Simulation summary

GaIn₂SbAs₂ in P3m1 by PET-OMAD-S (machine-learned potential) → volume 28.3 Å³ per atom
Sc₆GaC₂Bi in P4/mmm by PBEsol → volume 17.9 Å³ per atom
NbZrHfS₆ in P3m1, under biaxial strain of -2.4% in the (0001) plane by PBE+D3(BJ) → lattice parameter a 3.436 angstrom, cell parameter along the c axis 17.29 angstrom, density ρ 5.214 g cm⁻³, average nearest-neighbor distance 2.503 angstrom, minimum first-shell distance around S 2.487 angstrom, maximum distance from S to its first-shell neighbors 2.521 angstrom
thortveitite-type zinc pyrovanadate, under biaxial strain of +1% in the (010) plane by PBE+U → CBM effective mass 1.36 m_e
Ni₄GeSi₃ in Amm2 by LDA → theoretical energy gap 0.00 eV
Cu₆SeS₅ in P3m1, strained +4.5% in shear between [0001] and [11̄00] by WC → theoretical energy gap 0.00 eV
TiC₃O₈ in C2 by HSE06 → theoretical energy gap 4.22 eV
WSnO₅ in Pmc2₁ by PBE → maximum distance from W to its first-shell neighbors 1.887 angstrom
Mn₂VNa₆F₁₈ in P3̄m1 by PBE+U → volume 13.8 Å³ per atom
ZrSSe, sheet by r²SCAN (remark: doubtful) → conduction band minimum below the vacuum level 5.16 eV
Ti₂NbZrGe₂Si₆ in C2 by PBEsol → N(E) within ~0.4 eV of E_F 0.279 states/eV per atom
Nb₆AsP₅ in C2 by LDA → theoretical energy gap 0.00 eV
NiFe in C2/m, +1.6% uniaxial strain along [001] by PBE → theoretical energy gap 0.00 eV
PbGe₇ in Pmm2, strained +4.5% in shear between [100] and [010] by r²SCAN → N(E) within ~0.2 eV of E_F 0.042 states/eV per atom, strain energy 4.896 meV atom⁻¹, shear component of the stress tensor 1.402 GPa
SnCuAg₂ in P3m1, P = 2.5 GPa by PBE (remark: doubtful) → average band velocity magnitude at E_F 9.741 10⁵ m/s
Hg₃SeTe₂ in P3m1 by PBEsol+D3 (remark: doubtful) → arithmetic mean of the Voigt and Reuss shear moduli 11.06 GPa, Young's modulus (Voigt–Reuss–Hill average) 30.98 GPa, elastic stiffness coefficient c11 71.88 GPa, elastic stiffness coefficient c33 74.37 GPa, elastic stiffness coefficient c44 9.84 GPa, v_t (polycrystal) 1.167 km/s
SnKCsF₆ in P3m1 by PBEsol (remark: doubtful) → harmonic mean of the directional hole effective masses 7.511 m_e
CsLiTa2O6 in Amm2 by PBE → formation energy -2.52 eV per atom
half-Heusler MgNiBi in F-43m by PBEsol → volume 19.6 Å³ per atom
Al₅Ni₂IrRu in Pmm2 by PBEsol → theoretical energy gap 0.00 eV
Sr₂SbTaO₆ in I4/m by SevenNet-0 (machine-learned potential) → formation energy -2.54 eV per atom
In₅NP₂As₂ in R3m by PET-OMAD-S (machine-learned potential) → elastic stiffness coefficient c44 23.93 GPa
IrScSi₃ in I4mm by PBE → density ρ 6.481 g cm⁻³, average nearest-neighbor distance 2.455 angstrom, lattice parameter a 4.093 angstrom, cell parameter along the c axis 9.832 angstrom, mean Sc-site bond distance (CN = 17) 3.181 angstrom
silicon carbide in P3m1 by MACE-MPA-0 (machine-learned potential) (remark: doubtful: it includes the strain energy of another functional's geometry) → formation energy 0.51 eV per atom [experiment: SiC (phase not stated): formation enthalpy -15 kcal/mol (298 K)]
HfZr2TiO8 in I-4, -1% uniaxial strain along [110] by PBEsol → theoretical E_g (direct) 3.479 eV
V₂AsPO₈ in I4̄, at the lattice parameters of Al₂AsPO₈ by PBEsol → net magnetization 0.33 μB/atom
NaKHI in P4mm by r²SCAN → bulk modulus 13 GPa
Sr₂BaO₃ in P3̄m1, -1% uniaxial deformation along [0001] by GW (G0W0 from PBE) → theoretical E_g (direct) 4.193 eV
Co2NiSi6 in P-3m1 by PBE → lattice parameter a 3.793 angstrom, cell parameter along the c axis 9.339 angstrom, density ρ 4.924 g cm⁻³, average nearest-neighbor distance 2.305 angstrom, minimum first-shell distance around Si 2.285 angstrom, maximum distance from Si to its first-shell neighbors 2.691 angstrom
zinc-blende indium antimonide in F4̄3m by PBEsol → volume 34.7 Å³ per atom [experiment: volume 34.12 Å³/atom (diffraction)]
Mg₂SrN₂ in P4mm by GW (G0W0 from PBE) → theoretical E_g (direct) 2.111 eV
hexagonal close-packed osmium by PET-OMAD-S (machine-learned potential) (remark: without LO-TO splitting) → highest optical phonon frequency at Γ 225 1/cm